Sc$_3$TiO$_2$N$_2$ (space group P4/mmm) by DFT (r2SCAN) → largest site-resolved magnetic moment 0.60 μ_B, μ$_{0M}$ 0.00 T, magnitude of the spin polarisation P at the Fermi energy 0.00 %, energy change from FM to the most stable non-FM ordering -34.3 meV per magnetic atom
TiV$_2$O$_5$ (space group C2/c) by r²SCAN+U (remark: the magnetic order is undecided) → largest site-resolved magnetic moment 1.46 μ_B, μ$_{0M}$ 0.55 T, energy change from FM to the most stable non-FM ordering 0.5 meV per magnetic atom
Ti$_2$Co$_3$RuIn$_2$ (space group Pn$\bar{3}$m) by DFT (r2SCAN) → largest site-resolved magnetic moment 1.34 μ_B, μ$_{0M}$ 0.00 T, magnitude of the spin polarisation P at the Fermi energy 0.00 %, energy change from FM to the most stable non-FM ordering -68 meV per magnetic atom
CsFe$_2$P$_4$ (space group Fddd) by DFT (r2SCAN) → largest site-resolved magnetic moment 2.42 μ_B, μ$_{0M}$ 0.00 T, magnitude of the spin polarisation P at the Fermi energy 0.00 %, energy change from FM to the most stable non-FM ordering -57 meV per magnetic atom
FeGaInN4Y (space group P21, monoclinic) by DFT (r2SCAN) → largest site-resolved magnetic moment 3.37 μ_B, μ$_{0M}$ 0.00 T, energy change from FM to the most stable non-FM ordering -307 meV per magnetic atom
FeNi$_3$ (space group I4/mmm) by DFT (r2SCAN) → largest site-resolved magnetic moment 3.11 μ_B, μ$_{0M}$ 1.37 T, magnitude of the spin polarisation P at the Fermi energy 72 %, energy change from FM to the most stable non-FM ordering 86 meV per magnetic atom; vs experiment: FeNi3 (Pm-3m): ordered moment = 2.75 μB (for Fe, neutron diffraction); FeNi3 (Pm-3m): saturation magnetisation = 1.265 T (300 K)
GeV$_2$S$_5$ (space group P$\bar{1}$) by r²SCAN+rVV10 → largest site-resolved magnetic moment 1.66 μ_B, μ$_{0M}$ 0.00 T, energy change from FM to the most stable non-FM ordering -18 meV per magnetic atom
Ru2VO4F2 (space group Pmn21) by r²SCAN+U (remark: the magnetic order is undecided) → largest site-resolved magnetic moment 1.75 μ_B, μ$_{0M}$ 0.00 T, magnitude of the spin polarisation P at the Fermi energy 0.00 %, energy change from FM to the most stable non-FM ordering -11 meV per magnetic atom